Simulation summary

TiMoTaC3 in P3m1, #156 / rSCAN (remark: doubtful: it includes the strain energy of another functional's geometry) / formation energy -0.61 eV per atom
Ca2LaAuSe4 in Cmmm, #65 / r2SCAN meta-GGA / formation energy -1.74 eV per atom
TiTaFeRh in F-43m, #216 / MACE-MPA-0 (machine-learned potential) / longitudinal speed of sound in a polycrystal 4.715 km/s / transverse speed of sound in a polycrystal 1.963 km/s / elastic Debye temperature 268.9 K
SnBr2 in Pnma, -1.5% uniaxial strain along [001] / r²SCAN+rVV10 / theoretical smallest direct gap 2.739 eV [observed: unstrained SnBr2 (Pnma): band gap = 3.4 eV (powder, 300 K, diffuse reflectance)]
TiMo2TaSi4 in Pmm2, #25 / HSE06 hybrid DFT (remark: doubtful: it includes the strain energy of another functional's geometry) / formation energy -0.35 eV per atom
Cu5Al4 in I4/mmm, #139, -1% [100] uniaxial strain / mBEEF / density of states within about 0.2 eV of the Fermi level 0.314 states/eV per atom
Fe4PtPd3 in P4/mmm, #123 / PET-OMat-S (machine-learned potential) / volume 13.8 Å³ per atom
FeAu2Ag6 in C2/m, #12 / MACE-MPA-0 (machine-learned potential) / shear modulus (Hill average) 25.37 GPa / Young's modulus (Hill average) 69.67 GPa / Poisson's ratio (Hill average) 0.373 / longitudinal speed of sound in a polycrystal 3.287 km/s / transverse speed of sound in a polycrystal 1.479 km/s / elastic Debye temperature 191.4 K
Cd2GeSe4 in I-4, #82 / LAK (remark: doubtful: it includes the strain energy of another functional's geometry) / formation energy -0.59 eV per atom
Ti2NiF9 in P-3m1, #164 / HSE06 hybrid DFT (remark: doubtful) / formation energy -3.31 eV per atom
NiGe2 in C2/m, #12, +3% [100] uniaxial strain / DFT (PBEsol) / volume 14.9 Å³ per atom
Zr4PtCu in I422, +2% biaxial strain in the (100) plane, other dimensions held / DFT (PBEsol) / theoretical band gap 0.00 eV
Sr2IrO4 in I4/mmm, #139 / BEEF-vdW / net magnetic moment 0.08 μB per atom [observed: Sr2IrO4 (K2NiF4 type): saturation moment per atom = 0.02 μB (in a saturating field, weak ferromagnetism of canted antiferromagnet, isothermal magnetisation)]
Hf2PdSb3 in P-4m2, #115 / r²SCAN-L / formation energy -0.49 eV per atom
Ba2SeH2 in I4/mmm, #139 / SCAN (remark: doubtful: it includes the strain energy of another functional's geometry) / formation energy -1.27 eV per atom
NaRhS2 in P-3m1, #164 / r2SCAN meta-GGA / lattice constant a 3.600 Å / lattice constant c 6.336 Å / density 4.436 g/cm³ / mean distance to the nearest neighbour 2.516 Å
W2MoSi5C8 in R3m / r2SCAN meta-GGA / density of states within about 0.4 eV of the Fermi level 0.314 states/eV per atom
MoFeGa in I4mm, #107 / HSEsol (remark: doubtful) / elastic constant C13 197.7 GPa / elastic constant C33 337.1 GPa / elastic constant C44 152.3 GPa / Poisson's ratio (Hill average) 0.293 / longitudinal speed of sound in a polycrystal 6.464 km/s / transverse speed of sound in a polycrystal 3.498 km/s
ordered Mg0.25Cd0.75O in Cmmm, #65, Cmmm ordered phase / r²SCAN+D4 / volume 12.1 Å³ per atom
CoCuAl12 in R-3 / r2SCAN meta-GGA / density 3.571 g/cm³ / mean distance to the nearest neighbour 2.680 Å / lattice constant a 7.285 Å / lattice constant c 13.54 Å / mean distance from the Co site to its 12 nearest neighbours 2.702 Å
RuVCoGa in F-43m, #216 / MACE-MPA-0 (machine-learned potential) / formation energy -0.37 eV per atom
Cu3CdSn2O6 in P4mm, #99 / MACE-MPA-0 (machine-learned potential) (remark: doubtful: it includes the strain energy of another functional's geometry) / formation energy -0.84 eV per atom
TaTiAl10 in R-3, #148, ε_biax = -0.5% in the (11-20) plane / DFT-LDA / density of states within about 0.4 eV of the Fermi level 0.454 states/eV per atom
TlGaSeTe in P-6m2, #187, ε_biax = -3% in the (0001) plane / rev-vdW-DF2 / volume 30.1 Å³ per atom
W2Si3Ge in Amm2 / DFT (PBEsol) / formation energy -0.32 eV per atom
GaS in I4/mmm, #139 / TM (remark: doubtful: the gap is so narrow that the bands may be crossed or inverted) / theoretical band gap 0.09 eV [observed: GaS (phase not stated): band gap = 2.5 eV (indirect, bulk)]
orthorhombic L-cysteine (C3H7NO2S) / HSE06+D3(BJ) / theoretical band gap 6.17 eV [observed: optical gap = 4.62 eV (powder, UV transmission in KBr pellet)]
Ca2SrAl2As4 in C2/m, #12, +4.5% shear deformation between [001] and [010] / DFT (PBEsol) / mean distance to the nearest neighbour 2.642 Å / shortest distance from As to its first shell of neighbours 2.438 Å / longest distance from As to its first shell of neighbours 2.576 Å
ZrPt3Ge4 in Pm, #6 / MACE-MPA-0 (machine-learned potential) / bulk modulus 126 GPa
D019 Fe3Ge in P63/mmc, spins up-down-up-down / mBEEF / density of states within about 0.4 eV of the Fermi level 0.852 states/eV per atom / largest spin moment on one atom 2.432 μB [observed: Fe3Ge (hexagonal kagome, Mn3Sn type, P63/mmc): ordered moment = 2 μB (for Fe)]
Ta2IrAl3 in P63/mmc, at 8 GPa / HSE06 hybrid DFT / theoretical band gap 0.00 eV
KMgCl3 in Pm-3m / DFT (PBEsol) / formation energy -1.96 eV per atom